Task: estimate the HISS result for Mo3Cr [#71].
Answer: density of states within about 0.2 eV of the Fermi level 0.393 states/eV per atom and mean Fermi velocity 8.265 10⁵ m/s

Task: estimate the hybrid DFT (HSE06) result for Hg2Zn4S3Se3 [#156] (under uniaxial strain of +1% in the [0001] direction).
Answer: mean transverse strain -0.275 %

Q: What does hybrid DFT (HSE06) give for Pb3HgS3Te [#25]?
A: The calculated smallest direct gap is 0.929 eV and the hole mass (harmonic mean over directions) is 0.162 m_e.

Task: estimate the DFT (PBEsol) result for nickel carbide [#167] (biaxially strained by +2.4% in the (0001) plane, cell otherwise fixed).
Answer: calculated band gap 0.00 eV

Task: estimate the DFT (PBEsol) result for LaTlS2 [#160].
Answer: lowest optical phonon at the zone centre (negative if imaginary) 43.36 cm⁻¹, mean electronic relative permittivity 7.489, mean lattice thermal conductivity at 300 K 1.154 W/(m K), lattice thermal conductivity across the c axis at 300 K 1.473 W/(m K), lattice thermal conductivity along the c axis at 300 K 0.516 W/(m K) and mean lattice thermal conductivity at 300 K with a single isotope of each element 1.156 W/(m K)

Task: estimate the DFT (PBEsol) result for Hg4BeSe4Te [#44].
Answer: shear modulus (Hill average) 17.07 GPa, Young's modulus (Hill average) 46.25 GPa, Poisson's ratio (Hill average) 0.355, longitudinal speed of sound in a polycrystal 3.148 km/s, transverse speed of sound in a polycrystal 1.494 km/s and elastic Debye temperature 166.3 K

Task: estimate the GFN1-xTB (tight binding) result for β-silicon nitride [#176] (at 9 GPa).
Answer: volume 10.9 Å³ per atom
In experiments on Si3N4 (P63/m) at ambient pressure, the volume is 10.39 Å³/atom (150 K, diffraction).

Q: What does HLE16 give for BeZn2CdSeTe3 [Pm]?
A: The mean electronic relative permittivity is 6.049 and the long-wavelength refractive index (mean over directions) is 2.459.

Task: estimate the DFT (r2SCAN) result for MgCdO2 [R3m] (at 2 GPa).
Answer: lattice constant a 3.347 Å, lattice constant c 16.96 Å, density 5.109 g/cm³, mean distance to the nearest neighbour 2.010 Å, shortest distance from Mg to its first shell of neighbours 1.933 Å and longest distance from Mg to its first shell of neighbours 2.017 Å

Task: estimate the DFT (r2SCAN) result for CaMgZn2Al [#119] (biaxially strained by +1.5% in the (001) plane, cell otherwise fixed) (remark: without LO-TO splitting).
Answer: top optical phonon 257 cm⁻¹

Task: estimate the B1WC result for Ba3Ti2O7 [#42].
Answer: calculated band gap 3.56 eV

Q: What does DD-r2SCANH give for Pb4SSe2Te [#160]?
A: The calculated band gap is 0.95 eV.

Task: estimate the DD-RSH-CAM result for KRbLaYTe4 [#10] (-1.6% isotropic strain within the (001) plane).
Answer: calculated band gap 2.36 eV

Task: estimate the r2SCAN+D3(BJ) result for Cs6OSe2 [#164].
Answer: static permittivity 13.2

Q: What does DFT (r2SCAN) give for NiAlP [F-43m]?
A: The resistivity at 300 K is 26.4 μΩ cm.

Task: estimate the DFT (r2SCAN) result for Sc2CF2 [#164].
Answer: density 3.700 g/cm³, mean distance to the nearest neighbour 2.213 Å, lattice constant a 3.291 Å and mean distance from the Sc site to its 7 nearest neighbours 2.357 Å

Task: estimate the DFT (PBEsol) result for ZrCu2Sn2 [#139].
Answer: volume 18.5 Å³ per atom

Task: estimate the DFT (PBEsol) result for TaTi3C2 [#6].
Answer: lowest optical phonon at the zone centre (negative if imaginary) 164.6 cm⁻¹, electron-phonon coupling constant λ 0.478 and electrons' mean free path at 300 K 4.135 nm

Task: estimate the DFT (PBEsol) result for VMnF6 [#148] (remark: not the ground state).
Answer: calculated band gap 0.00 eV

Q: What does DFT (LDA) give for YCuOSe [#129] (at 2.5 GPa)?
A: The volume is 15.0 Å³ per atom.

Q: What does DFT (PBEsol) give for CSn3 [#156]?
A: The volume is 22.8 Å³ per atom.

Q: What does PET-OMAD-S (machine-learned potential) give for CaSn2S3 [I4/mmm] (+1% uniaxial strain along [100])?
A: The energy relative to the unstrained cell is 0.433 meV/atom and the uniaxial stress, positive in tension is 0.587 GPa.

Task: estimate the r2SCAN+D3(BJ)-ATM result for Mg2PtZn [#194].
Answer: energy of formation -0.58 eV per atom

Task: estimate the DFT (PBEsol) result for HfPtAl [#194].
Answer: lowest optical phonon at the zone centre (negative if imaginary) 38.33 cm⁻¹

Task: estimate the DFT (r2SCAN) result for In2SSe2 [C2/m].
Answer: mean distance from the In site to its 6 nearest neighbours 2.743 Å

Task: estimate the DFT (r2SCAN) result for MoB2 [Pmmn].
Answer: volume 9.5 Å³ per atom
In the lab, MoB2 (P6/mmm) shows a volume of 8.14 Å³/atom (diffraction).

Q: What does DFT (LDA) give for PoGa2S4 [#87]?
A: The lowest optical phonon at the zone centre (negative if imaginary) is 96.39 cm⁻¹.

Task: estimate the TM result for Hf2MoCu [#123].
Answer: density of states within about 0.2 eV of the Fermi level 0.871 states/eV per atom and mean Fermi velocity 4.006 10⁵ m/s

Task: estimate the DFT (PBEsol) result for Sn2Si3Ge5 [R3m] (+1.5% shear strain between [0001] and [1-100]).
Answer: calculated band gap 0.00 eV

Q: What does vdW-DF3-opt1 give for WNbMoAl [#99]?
A: The volume is 16.0 Å³ per atom.

Q: What does HSE03 give for Ga2BAs3 [#156]?
A: The calculated band gap is 0.59 eV.

Task: estimate the DFT (PBEsol) result for YSO [#64].
Answer: volume 16.1 Å³ per atom